Computed values

Compound; Space group; Case; Theory; Remark; Result; observed
cubic indium monosulfide; Fm-3m; -; rev-vdW-DF2; -; volume 22.6 Å³/atom; InS (Pnnm): volume 23.29 Å³/atom (diffraction)
orthorhombic RuCu2; Cmcm; -; DFT (r2SCAN); -; volume 12.4 Å³/atom; -
orthorhombic WMoRu3Ir3; Amm2; -; hybrid DFT (HSE06); -; density of states within about 0.2 eV of the Fermi level 0.313 states/eV per atom; -
Ti2C; P-3m1; -; PET-OMAD-S (machine-learned potential); -; volume 13.0 Å³/atom; -
monoclinic Zn2Pb2Bi3As; C2; -; DFT (LDA); without LO-TO splitting; highest zone-center phonon 241 cm-1; -
hexagonal MoRu2Ni; P-6m2; under 6 GPa pressure; DFT (r2SCAN); -; "resistivity from phonons at 300 K (in the basal plane) 23.61 μΩ cm; resistivity from phonons at 300 K (along c) 32.27 μΩ cm; electron-phonon coupling constant λ 0.821; electrons' mean free path at 300 K 2.550 nm"; -
trigonal Ga3Al2BAs6; P3m1; -; PET-OMat-S (machine-learned potential); -; formation energy -0.22 eV/atom; -
tetragonal Cd3HgSe4; I-42m; -; DFT (r2SCAN); without LO-TO splitting; highest zone-center phonon 188 cm-1; -
copper molybdate-III; -; -4.5% biaxial strain in (010), no Poisson relaxation; hybrid DFT (HSE06); not the ground state; calculated band gap 2.54 eV; -
La3AuGa2; P4/mmm; -; SOGGA; -; calculated band gap 0.00 eV; -
Mg2YAs2; P-3m1; -; DFT (LDA); -; volume 21.1 Å³/atom; -
monoclinic CsKH2S2; Pm; +1% equibiaxial strain in (100); DFT (r2SCAN); doubtful: two programs disagree under PBEsol; lattice constant a 4.486 Å; -
trigonal Hf3WAl2; P-3m1; -; DFT-PBEsol; -; bulk modulus 147 GPa; -
rhombohedral MgCaSe2; R3m; -; DFT-PBEsol; -; volume 30.1 Å³/atom; -
trigonal Ce2N2S; P-3m1; -; DFT (r2SCAN); -; electron effective mass 3.75 m_e; -
orthorhombic La2RhGe; Amm2; -; DFT-PBEsol; doubtful; "electron-phonon coupling constant λ 2.040; electrons' mean free path at 300 K 0.879 nm"; -
Cd4MgSe5; I-4m2; -; DFT-PBEsol; -; calculated band gap 0.81 eV; -
orthorhombic Al3GaC2O2; Fmm2; uniaxial strain ε = +0.8% along [010]; AM05; -; calculated band gap 0.98 eV; -
orthorhombic Ru2B; Pnnm; -; PET-MAD-S 1.6 (machine-learned potential); -; highest zone-centre vibration of the computed cell 653.3 cm⁻¹; -
monoclinic AlGa3N3Sb; Cm; -; DFT-PBEsol; -; formation energy -0.22 eV/atom; -
tetragonal NbW2Pd3; P4/mmm; -; DFT-PBEsol; doubtful; "Drude plasma energy (along c) 5.350 eV; resistivity times mean free path, ρλ (along c) 10.89 10⁻¹⁶ Ω m²"; -
orthorhombic Mg3ZnSe4; Amm2; +2% equibiaxial strain in (010); DFT-PBEsol; -; "lowest optical phonon at the zone centre (negative if imaginary) 26.33 cm⁻¹; mean electronic relative permittivity 5.116; long-wavelength refractive index (mean over directions) 2.262"; -
cubic Cs3RbAu4; Pm-3m; -; DFT-PBEsol; -; volume 44.2 Å³/atom; -
orthorhombic ZnCdAt4; P2221; -; DFT-PBEsol; -; volume 41.1 Å³/atom; -
monoclinic lanthanum yttrium oxide; P21/m; keeping the LaScO3 lattice; HSE06+BSE; doubtful; "binding energy of the lowest direct exciton 0.633 eV; refractive index at 589 nm with excitons 2.042"; -
rhombohedral AlGaF6; R-3; -; hybrid DFT (HSE06); without LO-TO splitting; highest zone-center phonon 694 cm-1; -
SnSi7; R3; -; HSE12s; -; calculated band gap 0.00 eV; -
monoclinic gallium(III) sulfide; C2/m; -; HSE06+D3(BJ); -; calculated band gap 2.37 eV; Ga2S3 (α): band gap 3.42 eV (77 K, transmission and reflectivity)
rhombohedral AlB3As4; R3m; under 8 GPa pressure; DFT-PBEsol; -; calculated band gap 0.00 eV; -
tetragonal KNa2VO4; I-42m; under 2.5 GPa pressure; DFT (r2SCAN); without LO-TO splitting; highest zone-center phonon 842 cm-1; -
monoclinic Ti2HgCl4; C2/m; under 2 GPa pressure; r2SCAN+rVV10; -; volume 22.2 Å³/atom; -
cubic Sr3AsBr3; Pm-3m; keeping the Sr3SbBr3 lattice; SG4; -; lowest optical phonon at the zone centre (negative if imaginary) 36.60 cm⁻¹; -